DFT (r2SCAN) run on CaMgGeO4 (Pnma) finished: V/N = 12.8 Å³ per atom
DFT (r2SCAN) run on ZnCa₂Sr (P4mm) finished: V/N = 36.0 Å³ per atom
DFT (r2SCAN) run on Ta₂Hf₂C₃ (R3̄m) finished: bulk modulus B0 = 256 GPa
r²SCAN+rVV10 run on (112̄2) hcp hafnium surface (P6₃/mmc) finished: workfunction = 3.76 eV; vs lab value: Hf (P63/mmc): work function = 3.53 eV (Richardson plot, bulk metal, thermionic emission)
hybrid DFT (HSE06) run on cubic lead zirconium oxide finished: V/N = 14.3 Å³ per atom; vs lab value: PbZrO3 (Pbam): volume = 14.25 Å³/atom (300 K, diffraction)
r²SCAN+rVV10 run on (11̄0) SnZnCu₂TeSe₃ surface (P1) (remark: may be polar) finished: γ_surf = 0.57 J/m²
r²SCAN+rVV10 run on W₇NbSe₁₆ (P6̄m2) finished: density = 8.81 g/cm3, formation energy ΔEcp relative to the most competing phases = 6 meV per atom, cohesive energy = 5.19 eV atom⁻¹, electronic density of states at the Fermi level N(EF) = 0.19 per eV per atom
r²SCAN+rVV10 run on SnHg₂S₂Br₂ (P2₁/c) finished: density = 6.34 g/cm3, formation energy ΔEcp relative to the most competing phases = 8 meV per atom, cohesive energy = 2.51 eV atom⁻¹
DFT (r2SCAN) run on ordered GaAs₀.₂₅P₀.₇₅ (P4̄3m) finished: hydrogenic donor binding energy = 32.7 meV, effective donor Bohr radius aD = 18.6 angstrom, ε_static (point-charge screening) = 11.8
DFT (r2SCAN) run on ZnAuTi₆ (Pm3̄) finished: formation energy per atom = -0.25 eV atom⁻¹
r²SCAN+rVV10 run on Ga₅CuTe₈ (C2) finished: V/N = 29.7 Å³ per atom
DFT (r2SCAN) run on Sc₅AsSe₄ (R3̄m) finished: density = 5.01 g/cm3, cohesive energy = 5.10 eV atom⁻¹, electronic density of states at the Fermi level N(EF) = 0.529 per eV per atom